DFT results

## GdLu$_{7}$Mo$_{12}$O$_{48}$ (#1)
DFT-r2SCAN results
average volume per atom: 16.2 Å3/atom

## Sr$_{5}$H$_{2}$Si$_{2}$O$_{8}$ (#14)
DFT-HSE06 results
average volume per atom: 16.7 Å3/atom

## Ti3Pd2AuBN2 (P3m1)
DFT-r2SCAN results
average volume per atom: 11.9 Å3/atom

## Ti$_{2}$GeN$_{4}$ (#227)
DFT-r2SCAN results
average volume per atom: 10.5 Å3/atom

## Y$_{11}$Ga$_{20}$SbO$_{48}$ (#5)
r²SCANh results
average volume per atom: 11.5 Å3/atom

## ZnGaAlO4 (Imma)
DFT-HSE06 results
average volume per atom: 9.9 Å3/atom

## α-gallium germanium telluride
r²SCAN+rVV10 results
average volume per atom: 27.8 Å3/atom

## BaCr$_{5}$Te$_{2}$Se$_{6}$ (#12)
DFT-r2SCAN results
average volume per atom: 23.0 Å3/atom

## Fe3Rh2Al (Cmmm)
DFT-r2SCAN results
average volume per atom: 12.9 Å3/atom

## Sr$_{4}$SiP$_{4}$ (#218)
r²SCAN+rVV10 results
average volume per atom: 26.5 Å3/atom

## Zr4Tl4C3 (R-3m)
DFT-r2SCAN results
average volume per atom: 19.6 Å3/atom

## trivanadium heptoxide (V$_{3}$O$_{7}$) (#59)
DFT-r2SCAN results
average volume per atom: 12.4 Å3/atom

## Co$_{3}$As (#225)
DFT-r2SCAN results
average volume per atom: 11.5 Å3/atom

## sodium calcium pyrophosphate (Na$_{2}$CaP$_{2}$O$_{7}$) (#2)
DFT-r2SCAN results
average volume per atom: 13.1 Å3/atom
experiment: volume = 12.85 Å³/atom (293 K, diffraction)

## t-lanthanum niobate
DFT-r2SCAN results
average volume per atom: 14.2 Å3/atom
experiment: LaNbO4 (C2/c): volume = 13.85 Å³/atom (diffraction)

## Sc$_{3}$CoPt$_{2}$ (#65)
DFT-r2SCAN results
average volume per atom: 17.1 Å3/atom

## Ba$_{2}$RhO$_{4}$ (#139)
DFT-r2SCAN results
average volume per atom: 15.3 Å3/atom

## Nb$_{3}$AlSi$_{2}$Sb$_{3}$ (#59)
DFT-r2SCAN results
average volume per atom: 18.7 Å3/atom

## KCu$_{3}$Zr$_{2}$O$_{6}$ (#12)
HSEsol results
average volume per atom: 14.4 Å3/atom

## LaSiC6 (P2/m)
r²SCAN+D4 results
average volume per atom: 12.2 Å3/atom

## CaLaGaO$_{4}$ (#62)
DFT-r2SCAN results
average volume per atom: 15.5 Å3/atom
experiment: CaLaGaO4 (Pna21): volume = 15.49 Å³/atom (diffraction)

## Be$_{2}$Ta$_{3}$N$_{4}$ (#194)
DFT-r2SCAN results
average volume per atom: 9.3 Å3/atom

## CsCuMgAl4Ge4S12 (I-4)
r²SCAN+rVV10 results
average volume per atom: 22.9 Å3/atom

## Ra$_{4}$GeTe$_{2}$ (#122)
r²SCAN+rVV10 results
average volume per atom: 42.9 Å3/atom